{"formula": "Al6PAs5", "sg": "P-4m2, #115", "case": "at 3 gigapascals", "xc": "evGW0@r2SCAN", "calculated band gap [eV]": 1.96}
{"formula": "Cs6B2AsP3", "sg": "P1, #1", "xc": "revM06", "calculated smallest direct gap [eV]": 3.367}
{"formula": "ordered Hf0.2Zr0.8", "sg": "I4/m, #87", "xc": "LDA", "formation energy [eV per atom]": 0.03}
{"formula": "hafnium germanate (HfGeO4)", "sg": "I41/amd, #141", "xc": "HSE06", "calculated band gap [eV]": 6.23}
{"formula": "Bi4Se3O4", "sg": "Amm2", "xc": "r²SCAN", "remark": "without LO-TO splitting", "highest zone-center phonon [cm⁻¹]": 419}
{"formula": "Hf2ZrS2Se4", "sg": "C2/m", "case": "-2% biaxial strain in the (001) plane", "xc": "HSE06+D3(BJ)", "lowest optical phonon at the zone centre (negative if imaginary) [cm⁻¹]": 60.08}
{"formula": "Mg6AlSn", "sg": "P4/mmm, #123", "xc": "LAK", "formation energy [eV per atom]": -0.01}
{"formula": "Cu3Zn", "sg": "P-6m2, #187", "xc": "PBEsol", "formation energy [eV per atom]": -0.02, "measured": "Cu3Zn (phase not stated): formation enthalpy = -30.1 kJ/mol, or -0.0781 eV/atom (298 K)"}
{"formula": "InSi5", "sg": "P4/mmm, #123", "xc": "PET-OMAD-S (machine-learned potential)", "formation energy [eV per atom]": 0.34}
{"formula": "K2SCl6", "sg": "C2/m, #12", "xc": "r²SCAN", "calculated smallest direct gap [eV]": 2.453}
{"formula": "As4Se5", "sg": "P21/m, #11", "case": "constrained to the As4S5 lattice", "xc": "r2SCAN+D3(BJ)", "calculated smallest direct gap [eV]": 1.464}
{"formula": "Ti2VSi2", "sg": "P4/mbm", "xc": "LDA", "density of states within about 0.4 eV of the Fermi level [states/eV per atom]": 0.648}
{"formula": "MgAgGaSe3", "sg": "Cm", "xc": "LDA", "remark": "doubtful: the gap is so narrow that the bands may be crossed or inverted", "calculated band gap [eV]": 0.12}
{"formula": "ScAl3Ga2N6", "sg": "P3m1, #156", "xc": "MACE-MPA-0+D3(BJ) (machine-learned potential)", "remark": "without LO-TO splitting", "highest zone-center phonon [cm⁻¹]": 780}
{"formula": "lithium gallium disulfide (LiGaS2)", "sg": "I-42d, #122", "xc": "PET-MAD-S 1.6 (machine-learned potential)", "volume [Å³ per atom]": 20.0, "measured": "LiGaS2 (Pna21): volume = 19.90 Å³/atom (diffraction)"}
{"formula": "K2Mg2Si2O7", "sg": "P-31m, #162", "case": "at 1.5 gigapascals", "xc": "SevenNet-0+D3(BJ) (machine-learned potential)", "lowest optical phonon at the zone centre (negative if imaginary) [cm⁻¹]": 140.0}